Simulation summary

Li5Pd (space group P-62m) | TPSS | volume 16.1 Å³/atom
B1 zinc oxide, biaxially strained by -0.75% in the (110) plane | AM05 | volume 9.6 Å³/atom [measured: unstrained ZnO (P63mc): volume 11.90 Å³/atom (293 K, diffraction)]
aluminum nitride, uniaxially strained by +2% along [0001] | PET-OMAD-S (machine-learned potential) | volume 10.6 Å³/atom [measured: unstrained AlN (P63mc): volume 10.43 Å³/atom (diffraction)]
zinc orthotitanate (space group Imma, orthorhombic) | PET-MAD-S 1.6 (machine-learned potential) | volume 10.7 Å³/atom [measured: Zn2TiO4 (P4322): volume 10.81 Å³/atom (diffraction)]
BaCdIn3 (space group I4mm, tetragonal) | WC | volume 28.3 Å³/atom
sodium niobate (space group P4mm, tetragonal) | MACE-MPA-0 (machine-learned potential) | volume 13.2 Å³/atom [measured: NaNbO3 (Pbcm): volume 11.88 Å³/atom (diffraction)]
tetragonal SiS2 (space group I-42d) | r²SCAN+D3(BJ) | volume 21.5 Å³/atom [measured: volume 21.34 Å³/atom (diffraction)]
AsCu3Fe3Sb2 (space group P-6, hexagonal) | HSE06 (remark: not the ground state) | volume 16.8 Å³/atom
AsGaS3Se (space group P1, triclinic) | PET-OMAD-S (machine-learned potential) | volume 23.8 Å³/atom
AuLaOS (space group Cmme, orthorhombic) | MS0 | volume 19.3 Å³/atom
Sn2InN (space group R3m) | PBEsol | volume 20.4 Å³/atom
BIn3N4 (space group P-43m, cubic), P = 6 GPa | r²SCAN | volume 12.1 Å³/atom
K2Na3H5 (space group C2/m) | r²SCAN+SOC | volume 17.3 Å³/atom
Bi2S3SbSc6 (space group C2/m, monoclinic) | LDA | volume 20.4 Å³/atom
AgCsKSb (space group P21/m, monoclinic), biaxially strained by -2.4% in the (001) plane | MACE-MPA-0 (machine-learned potential) | volume 39.0 Å³/atom
AuKSe2 (space group P4/mbm, tetragonal) | PET-OMat-S (machine-learned potential) | volume 29.2 Å³/atom [measured: volume 27.16 Å³/atom (diffraction)]
GeHf2 (space group I4/mcm, tetragonal) | r²SCAN+SOC | volume 19.2 Å³/atom
Cd3ZnTe2S2 (space group Pmm2) | HSE06 | volume 28.5 Å³/atom
CsNa2BN2 (space group I4/mmm) | HSE06 | volume 16.7 Å³/atom
In2N3Sc (space group P-3m1, trigonal), biaxially strained by -2.25% in the (0001) plane | r²SCAN+rVV10 | volume 11.8 Å³/atom
AsGa2InN2 (space group Imm2, orthorhombic), biaxially strained by +0.75% in the (001) plane | LDA | volume 15.7 Å³/atom
AgAuBeGeS4 (space group I-4, tetragonal) | LDA | volume 18.7 Å³/atom
CsInNbTe4Tl (space group I222, orthorhombic) | PBEsol | volume 37.2 Å³/atom
Ir2Rh3Al5 (space group P4/mmm) | r²SCAN | volume 13.3 Å³/atom
MgPtSc (space group Cmcm, orthorhombic), biaxially strained by -3% in the (001) plane | r²SCAN | volume 18.1 Å³/atom
GaSnSe3 (space group P-31m) | PBEsol+D3(BJ) | volume 24.0 Å³/atom
Ag2ScSi2 (space group I4/mmm, tetragonal) | r²SCAN | volume 17.4 Å³/atom
AuBiSr (space group F-43m, cubic) | MACE-MPA-0 (machine-learned potential) | volume 31.1 Å³/atom [measured: AuBiSr (P63/mmc): volume 28.80 Å³/atom (diffraction)]
Ba4MgAl (space group P4/mmm) | SCAN+rVV10 | volume 46.4 Å³/atom
AsCsH2 (space group Amm2, orthorhombic) | PBEsol | volume 22.1 Å³/atom
TaRe (space group Pm-3m) | vdW-DF3-opt2 | volume 16.1 Å³/atom
L12-ordered Au3Cu, uniaxially strained by -1.5% along [111] | r²SCAN+D3(BJ) | volume 16.0 Å³/atom [measured: unstrained Au3Cu (Pm-3m): volume 15.58 Å³/atom (diffraction)]